Computed values

| Compound | Space group | Theory | Result | measured |
|---|---|---|---|---|
| orthorhombic Ag2ClF | Cmce | DFT (r2SCAN) | nearest neighbours (Ag–F) 2.15 Å; nearest neighbours (Ag–Cl) 2.39 Å | - |
| monoclinic SrNi2S4 | P21/m | DFT (r2SCAN) | elastic constant (C46) -5.6 GPa | - |
| monoclinic BaY2Si3O10 | P21/m | DFT (r2SCAN) | hole mass (along b) 4.5 m_e; hole mass (at 13° from c) 6.4 m_e; hole mass (at 13° from the normal to the bc plane) 13 m_e | - |
| triclinic Lu11Y5O24 | P1 | r2SCAN shifted to the HSE06 gap | refractive index at long wavelengths 1.91; electronic permittivity 3.67; refractive index at 589 nm 1.94; birefringence at long wavelengths 0.001; birefringence at 589 nm 0.002; Abbe number 47 | - |
| SrMg6In4 | P-6m2 | DFT (r2SCAN) | absorption of a small sphere in water (400 to 700 nm) 9.6 μm²/μm³; absorption of a small sphere in water (700 to 1350 nm) 4.0 μm²/μm³ | - |
| trigonal La2Pd4AlSn | P-3m1 | DFT (r2SCAN) | volume 21.5 Å³/atom | - |
| ZrTi5Co4 | P4/mmm | r2SCAN+SOC | orbital moments (spins along c, Zr) -0.004 μB; orbital moments (spins along a, Zr) -0.001 μB | - |
| trigonal BaMgPd2Zn2 | P-3m1 | DFT (r2SCAN) | formation energy -0.53 eV/atom | - |
| Li3GaAs2 | Ibam | DFT (r2SCAN) | volume 18.0 Å³/atom | - |
| Y2Pt4Ga3Si | P-4m2 | DFT (r2SCAN) | field gradient Vzz (Y) 4.23 ×10²¹ V/m²; field gradient's asymmetry (Y) 0.20; field gradient Vzz (Si) -0.99 ×10²¹ V/m²; field gradient's asymmetry (Si) 0.00 | - |
| monoclinic Ba2Cr2Ti4O13 | C2/m | r2SCAN+U | elastic constant (C44) 86.5 GPa; elastic constant (C55) 58.0 GPa; elastic constant (C66) 83.7 GPa; elastic constant (C15) 1.9 GPa; elastic constant (C25) 8.3 GPa; elastic constant (C35) 10.5 GPa | - |
| orthorhombic Pd3GaBi2 | Cmc21 | DFT (r2SCAN) | electrons per atom (filled shells, Pd 4d) 9.3; band centre from the Fermi level (filled shells, Pd 4d) -3.20 eV; electrons per atom (filled shells, Ga 4s) 1.3; band centre from the Fermi level (filled shells, Ga 4s) -6.66 eV; electrons per atom (filled shells, Ga 4p) 2.0; band centre from the Fermi level (filled shells, Ga 4p) -3.35 eV | - |
| CaYPS | R3m | DFT (r2SCAN) | gap slope with pressure -46.7 meV/GPa; calculated gap slope with log volume 3.29 eV; calculated least direct gap slope with log volume 2.68 eV; hydrostatic bulk modulus 70.5 GPa | - |
| rhombohedral DyCd2SbO6 | R3 | DFT (r2SCAN) | volume 13.2 Å³/atom | - |
| monoclinic K2Cu2NpS4 | C2/m | DFT (r2SCAN) | sizes of spin moments (with spin-orbit coupling, Np) 2.83 μB; net spin moment (with spin-orbit coupling) 2.87 μB per formula unit | - |
| monoclinic C8H10FNO4 | C2 | r2SCAN+rVV10 | volume 8.5 Å³/atom | volume 8.82 Å³/atom (150 K, diffraction) |
| orthorhombic VFeSi | Pnma | DFT (r2SCAN) | largest spin moment within a sphere 2.28 μB; best other order less best altermagnet -3.5 meV per magnetic atom | - |
| monoclinic ordered Hf2.5Zr0.5C2 | C2/m | DFT (r2SCAN) | states at the Fermi level 0.58 per eV per atom | - |
| trigonal Y3AsS2 | P-3m1 | DFT (r2SCAN) | shear modulus 56.4 GPa; Young's modulus 141 GPa; Poisson ratio 0.25; density 5.04 g/cm³; hydrostatic bulk modulus 91.9 GPa; universal anisotropy index 1.0 | - |
| monoclinic Fe2Pd8Te | C2/m | DFT (r2SCAN) | elastic constant (C46) 0.5 GPa | - |
| V5As | Cmmm | DFT (r2SCAN) | mean Bader charge (V) 0.27 e; mean Bader charge (As) -1.37 e | - |
| triclinic Co5Ni4Ir | P1 | DFT (r2SCAN) | sizes of spin moments (with spin-orbit coupling, Co) 2.01 μB; sizes of spin moments (with spin-orbit coupling, Ni) 0.80 μB; sizes of spin moments (with spin-orbit coupling, Ir) 0.70 μB; net spin moment (with spin-orbit coupling) 13.03 μB per formula unit | - |
| Au2ZnAl | Cm | DFT (r2SCAN) | absorption of a small sphere in water (400 to 700 nm) 13 μm²/μm³; absorption of a small sphere in water (700 to 1350 nm) 2.8 μm²/μm³ | - |
| MgCr2F12 | P-1 | r2SCAN+U+rVV10 shifted to the HSE06 gap | refractive index at long wavelengths 1.77; electronic permittivity 3.14; refractive index at 589 nm 1.84; birefringence at long wavelengths 0.052; birefringence at 589 nm 0.051; Abbe number 11 | - |